Calculated properties

compound, space group, expt., theory, mean atomic volume [Å^3/atom]
Pd5Pt4Zn4, "I4/m, No. 87", -, r2SCAN meta-GGA, 14
CsBaNp2O7, P4/mmm, -, r2SCAN meta-GGA, 19
MnZr2N3, "Immm, No. 71", -, r2SCAN meta-GGA, 11
La4CoInSb, "Cmcm, No. 63", -, r2SCAN meta-GGA, 32
MoNi2Rh6, "C2/m, No. 12", -, r2SCAN meta-GGA, 13
Rb2MgBe2Se4, C2/m, -, r2SCAN meta-GGA, 24
TiV3O8, "P1, No. 1", -, r²SCAN+U, 12
HfV2Fe9, "R-3m, No. 166", -, r2SCAN meta-GGA, 13
VCrRu, "P3m1, No. 156", -, r2SCAN meta-GGA, 13
Zr4TiNi, P4/mcc, -, r2SCAN meta-GGA, 20
Zr2TiPdN, "P4/mmm, No. 123", -, r2SCAN meta-GGA, 16
Ni2ZnGa, "P4/mmm, No. 123", -, r2SCAN meta-GGA, 12
K2LaInI6, R3, -, r²SCAN+rVV10, 47
CoNi2Cu, "P4/mmm, No. 123", -, r2SCAN meta-GGA, 11
Sc3CuO, P4/mbm, -, r2SCAN meta-GGA, 16
Zr2CrCoIr2Al2, "P-4m2, No. 115", -, r2SCAN meta-GGA, 16
RbMgNiCl6, "C2, No. 5", -, r²SCAN+U+rVV10, 27
Sc2MgHfRh4, "R-3m, No. 166", -, r2SCAN meta-GGA, 16
K2CeCl8, "C2/m, No. 12", -, r²SCAN+rVV10, 33
Ba3Pd2Zn2, Immm, -, r2SCAN meta-GGA, 30
Ni12Ga3Si, "P4/mmm, No. 123", -, r2SCAN meta-GGA, 11
Ca9Sn3O2, "P-3m1, No. 164", -, r2SCAN meta-GGA, 25
CrUMoO6, "P-31c, No. 163", -, r²SCAN+U, 12
Sr5InAl5, "P-6m2, No. 187", -, r2SCAN meta-GGA, 29
Sr4Fe2WMoO12, "P-1, No. 2", -, r²SCAN+U, 12
Sc6NbAl3, "P21/m, No. 11", -, r2SCAN meta-GGA, 21
KCaAl2F9, "C2221, No. 20", volume = 12.83 Å³/atom (diffraction), r2SCAN meta-GGA, 13
Mn4NiZnN2, P-6m2, -, r2SCAN meta-GGA, 11
Sc3TeS, P21/m, -, r2SCAN meta-GGA, 21
HgGa2Cl8, "C2/m, No. 12", -, r²SCAN+rVV10, 27
V5W2Cr2, "P-1, No. 2", -, r2SCAN meta-GGA, 14
LaFe2Al9, "I41/amd, No. 141", -, r2SCAN meta-GGA, 16